Simulation summary

We ran r2SCAN on tetragonal SnIn$_2$ZnN$_4$ in I$\bar{4}$ and found that its frequency of the lowest Γ-point optical mode (negative values denote imaginary frequencies) is 128.3 1/cm. When tetragonal Zn$_2$Pt$_6$N in P4/mmm is calculated with LDA (remark: doubtful: it includes the strain energy of another functional's geometry), the formation energy per atom is 0.0 eV atom⁻¹. We ran PBEsol on ThCr2Si2-type SmIr2Si2 and found that its electronic DOS in a window of about ±0.2 eV centered on the Fermi energy is 1.790 states/eV per atom, its spin polarization near the Fermi level is 81.38 % and its maximum site-projected spin moment is 5.486 μ_B. We ran HSE06 on hexagonal BeAgAs in P6$_3$/mmc and found that its computed E$_g$^dir is 1.235 eV. We ran PBEsol on Hf3NbN4 in P-6m2 and found that its V/N is 11 A^3/atom. When CaAl2Te2Se2 in Pnc2 is calculated with r2SCAN+D4, the computed E$_g$^dir is 2.561 eV. We ran optB88-vdW on orthorhombic PbTiZrS$_2$ in Cmcm (remark: doubtful: it includes the strain energy of another functional's geometry) and found that its formation energy per atom is -0.8 eV atom⁻¹. When WVSi2 in P-6m2 is calculated with LDA, the formation energy per atom is -0.2 eV atom⁻¹. When Ba2Sc2O5 in P4/mmm (at 6 GPa) is calculated with DD-PBE0, the computed energy band gap is 3.6 eV. We ran PBEsol+SOC on Ag2CrInO4 in C2/m (remark: not the ground state) and found that its maximum site-projected spin moment is 2.780 μ_B and its largest single-atom μ$_{orb}$ (magnitude) is 0.032 μ_B. We ran LDA on Ag2BiAsO6 in C2 and found that its V/N is 13 A^3/atom. We ran r2SCAN on rhombohedral LiScS$_2$ in R3m and found that its formation energy per atom is -2.0 eV atom⁻¹. When GdIr2Si2 in I4/mmm (-1% biaxial strain in the (001) plane) is calculated with PBEsol, the net magnetic moment μ is 0.0 μB/atom. We ran vdW-DF3-opt1 on cubic AlIrHfMg in F$\bar{4}$3m and found that its frequency of the lowest Γ-point optical mode (negative values denote imaginary frequencies) is 135.9 1/cm. We ran AM05 on trigonal ZnHgMgSe$_3$ in P3m1 and found that its harmonic mean of the directional hole effective masses is 0.132 m_e. When orthorhombic Ga$_5$Sb$_3$Te$_3$ in Pmm2 is calculated with r2SCAN, the formation energy per atom is -0.3 eV atom⁻¹. When tetragonal InLi$_2$Pt in P4/mmm is calculated with MACE-MPA-0 (machine-learned potential), the c$_{44}$ is 37.93 GPa, the Poisson's ratio ν$_H$ in the Hill approximation is 0.290, the longitudinal acoustic velocity (polycrystalline average) is 3.477 km s⁻¹, the polycrystalline transverse sound velocity is 1.892 km s⁻¹ and the elastic Debye temperature θ$_D$ is 248.7 K. We ran r2SCAN+D4 on monoclinic SiO$_2$ in Cc and found that its V/N is 15 A^3/atom. When SiO2 (Cc) is measured, the volume is 14.74 Å³/atom (diffraction). When monoclinic MoSnS$_4$ in Cm (+4.5% biaxial (100) strain at constant perpendicular cell length) is calculated with rVV10, the electronic DOS in a window of about ±0.2 eV centered on the Fermi energy is 0.391 states/eV per atom, the strain energy is 28.88 meV atom⁻¹ and the average in-plane normal stress (+ tensile, − compressive) is 4.170 GPa. We ran HSE06 on tetragonal Sb$_3$O$_4$Br in P4/mmm and found that its computed E$_g$^dir is 2.311 eV and its median optical excitation energy is 6.622 eV. When monoclinic NbTaSnO$_6$ in Cm (+1% biaxial (001) strain at constant perpendicular cell length) is calculated with SevenNet-l3i5 (machine-learned potential), the frequency of the lowest Γ-point optical mode (negative values denote imaginary frequencies) is -81.88 1/cm. We ran r2SCAN on Zr2PdN in R3m and found that its electronic DOS in a window of about ±0.2 eV centered on the Fermi energy is 0.679 states/eV per atom, its mean magnitude of the group velocity on the Fermi surface is 2.830 10⁵ m/s, its directionally averaged bare plasma frequency is 3.338 eV, its basal-plane Drude plasma energy ħω_p is 3.862 eV, its free-carrier plasma energy in the c direction is 1.899 eV and its direction-averaged ρλ is 16.17 10⁻¹⁶ Ω m². When orthorhombic Al$_3$GaN$_3$P in Amm2 (at p = 10 GPa) is calculated with BEEF-vdW, the V/N is 12 A^3/atom. We ran rVV10 on Sb2N4Se3S in Cm and found that its compression modulus is 16 GPa.